Q: What does PBEsol give for LaTaP2 (R-3m)?
A: The V/N is 19.9 Å^3/atom.

Q: What does vdW-DF-cx give for Bi2O5S (#1) (external pressure of 7.5 GPa)?
A: The V/N is 12.7 Å^3/atom.

Q: What does TPSS give for ScCa2TaO6 (Fm-3m)?
A: The V/N is 13.1 Å^3/atom.

Q: What does PBEsol give for LN-type zinc metatitanate?
A: The V/N is 10.2 Å^3/atom.

Q: What does PBEsol give for As4Cd2SiSn (#40)?
A: The V/N is 25.9 Å^3/atom.

Task: estimate the r2SCAN result for Ga3MoZr4 (#140) (external pressure of 16 GPa).
Answer: V/N 17.0 Å^3/atom

Q: What does PBEsol give for B2BaO6Pb (#148)?
A: The V/N is 13.7 Å^3/atom.

Q: What does PET-OMAD-S (machine-learned potential) give for B2 InPd (-1.5% equibiaxial strain in (111))?
A: The V/N is 16.9 Å^3/atom.

Task: estimate the r2SCAN result for BaMg2O8P2 (#147).
Answer: V/N 15.2 Å^3/atom

Task: estimate the r2SCAN result for Co2Pt (#63) (magnetic configuration: parallel).
Answer: V/N 12.4 Å^3/atom

Q: What does PBEsol give for Al2LaO6Y (#123)?
A: The V/N is 10.3 Å^3/atom.

Measurements on InN (P63mc) find a volume of 15.39 Å³/atom (diffraction).
Task: estimate the PET-OMAD-S (machine-learned potential) result for rocksalt indium(III) nitride.
Answer: V/N 12.6 Å^3/atom

Q: What does PBEsol give for Al2AsGa3P4 (#160)?
A: The V/N is 20.7 Å^3/atom.

Task: estimate the PBEsol result for IrRu3Si5W (#99).
Answer: V/N 12.8 Å^3/atom

As measured, C10H10Cl4N2Pt (C2/m) has a volume of 11.74 Å³/atom (173 K, diffraction).
Task: estimate the r²SCAN+D3(BJ) result for C10H10Cl4N2Pt (C2/m).
Answer: V/N 11.4 Å^3/atom

Task: estimate the r2SCAN result for AmBr3 (P63/m).
Answer: V/N 30.1 Å^3/atom

Task: estimate the HSE06 result for Co2Ga4NiY (#166).
Answer: V/N 14.9 Å^3/atom

Q: What does r2SCAN give for TaFeRh6 (P4/mmm)?
A: The V/N is 14.0 Å^3/atom.

Q: What does CHGNet 0.3.0 (machine-learned potential) give for HfOZr2 (#5) (external pressure of 9 GPa)?
A: The V/N is 16.9 Å^3/atom.

Q: What does PET-OMat-S (machine-learned potential) give for Ta2Pd4Cu3 (C2/m)?
A: The V/N is 14.6 Å^3/atom.

Task: estimate the r2SCAN result for CdPb2SnTe4 (#160).
Answer: V/N 32.5 Å^3/atom

Q: What does r2SCAN give for Hg6Mg2Sr (#71)?
A: The V/N is 24.9 Å^3/atom.

Task: estimate the LDA result for PbSe4SnZn2 (#160).
Answer: V/N 22.5 Å^3/atom

Q: What does PET-OMat-S (machine-learned potential) give for CCa2Fe2Sn2 (#12)?
A: The V/N is 19.9 Å^3/atom.